Computed values

PBEsol run on Sr2HfTiO6 [Fm-3m] finished: enthalpy of formation = -3.31 eV/atom
PET-MAD-S 1.6 (machine-learned potential) run on molybdenum monoboride [I41/amd, #141], uniaxial ε_[110] = +2%, ε⊥ = 0 finished: strain energy = 6.291 meV atom⁻¹, uniaxial tensile stress (negative in compression) = 9.616 GPa
PBEsol run on Ruddlesden–Popper Li2SrNb2O7 [Cmcm, #63], -1.5% [010] uniaxial strain finished: longest center-to-vertex distance in the Nb coordination polyhedron = 2.103 angstrom, average transverse strain = 0.547 %
r2SCAN+D3(BJ) run on wurtzite CdSe [P63mc] finished: volume per atom = 28.3 Å^3/atom; vs expt.: volume 28.05 Å³/atom (diffraction)
PBEsol run on tetrataenite (NiFe) finished: magnetization M = 1.64 Bohr magnetons per atom; vs expt.: Fe0.5Ni0.5 (alloy, Fm-3m): saturation moment per atom 1.56 μB (single crystal, 300 K, disordered, volume magnetization)
revPBE run on BaSr2Zn3O6 [C2, #5] finished: volume per atom = 16.6 Å^3/atom
PBEsol run on Pb3Hf2S7 [I4/mmm, #139] finished: hole effective mass (harmonic mean over directions) = 0.861 m₀
MACE-MPA-0 (machine-learned potential) run on HfTiO4 [Pnc2], -2.4% biaxial strain in the (001) plane finished: volume per atom = 11.3 Å^3/atom
GW (G₀W₀@PBE) run on aluminum nitride [Fm-3m, #225], -3% biaxial strain parallel to (110) finished: calculated direct gap Eg,dir = 7.591 eV; vs expt.: AlN (F-43m): smallest direct gap 5.93 eV (film, spectroscopic ellipsometry)
PBEsol run on ordered Ge1.5Si1.5N4 [C2, #5], -1% [001] uniaxial strain (remark: doubtful) finished: hole effective mass (harmonic mean over directions) = 1.341 m₀
PBE+U run on KLiMnO3 [Cmcm] finished: volume per atom = 12.4 Å^3/atom
PET-OMat-S (machine-learned potential) run on WHfO4 [Cmmm, #65] (remark: doubtful: it relaxed to a cell whose proportions differ from the given one's by over 8%) finished: volume per atom = 12.6 Å^3/atom